{"compound": "B4N2PSb", "space_group": "Cm", "method": "DFT (LDA)", "electronic density of states near the Fermi level (within about 0.2 eV) [states/eV per atom]": 0.146}
{"compound": "CoPt3", "space_group": "P4/nmm", "method": "PET-OMat-S (machine-learned potential)", "volume per atom [Å³/atom]": 14.5, "measured": "CoPt3 (Pm-3m): volume 14.06 Å³/atom (diffraction)"}
{"compound": "AuGe4CdSb4", "space_group": "P2", "system": "under an applied pressure of 3 GPa", "method": "DFT-PBEsol", "cell parameter a [Å]": 6.123, "b-axis length [Å]": 6.258, "c [Å]": 6.631, "mass per unit volume [g/cc]": 8.107, "average nearest-neighbor distance [Å]": 2.641, "⟨dNN⟩ (Cd site, 8-fold coordination) [Å]": 3.038}
{"compound": "PdAu6Sn", "space_group": "I4/mmm", "method": "PET-OMat-S (machine-learned potential)", "polycrystalline shear modulus in the Voigt-Reuss-Hill approximation [GPa]": 13.08, "E_Hill [GPa]": 37.91, "elastic constant C11 [GPa]": 136.9, "elastic constant C12 [GPa]": 130.3, "elastic constant C13 [GPa]": 114.2, "elastic constant C33 [GPa]": 134.5}
{"compound": "Ta2Ni3", "space_group": "P4/nmm", "system": "(001) biaxial strain, ε∥ = +1%, ε⊥ = 0", "method": "SevenNet-l3i5 (machine-learned potential)", "E_strain [meV/atom]": 3.622, "mean in-plane stress σ∥ (positive = tensile) [GPa]": 4.167}
{"compound": "Ag2CuAlSe4", "space_group": "I-4", "method": "DFT-PBEsol", "formation energy from the elements [eV per atom]": -0.27}
{"compound": "Cu8Ge", "space_group": "I4/mmm", "method": "PET-OMat-S (machine-learned potential)", "formation energy from the elements [eV per atom]": 0.00}
{"compound": "SrRu2Pb2", "space_group": "I4/mmm", "system": "at the lattice parameters of SrRu2Ge2", "method": "PBEsol+DMFT", "largest screened d-shell local moment in the paramagnetic phase [Bohr magnetons]": 0.093, "maximum instantaneous local moment of a d shell [Bohr magnetons]": 1.410, "quasiparticle mass enhancement": 1.152}
{"compound": "ZrSnSSe3", "space_group": "Cm", "system": "+0.8% equibiaxial strain in (100)", "method": "HSE06+D3(BJ)", "remark": "doubtful", "computed Eg (direct) [eV]": 0.607}
{"compound": "Ca3Ag2Ga", "space_group": "P4/mmm", "method": "PET-MAD-S 1.6 (machine-learned potential)", "elastic constant C44 [GPa]": 27.34, "ν_VRH": 0.279, "longitudinal acoustic velocity (polycrystalline average) [km/s]": 3.964, "transverse sound velocity vt of the polycrystalline aggregate [km/s]": 2.193, "elastic-constant Debye temperature TD [K]": 249.7}
{"compound": "AlPO2Se2", "space_group": "P1", "method": "hybrid DFT (HSE06)", "computed VBM–CBM gap [eV]": 3.52}
{"compound": "Co5Ni2Si2Ge2", "space_group": "P3m1", "method": "MACE-MPA-0 (machine-learned potential)", "polycrystalline shear modulus in the Voigt-Reuss-Hill approximation [GPa]": 59.72, "E_Hill [GPa]": 161.4, "elastic constant C11 [GPa]": 300.4, "elastic constant C12 [GPa]": 187.9, "elastic constant C13 [GPa]": 97.75, "elastic constant C33 [GPa]": 281.0}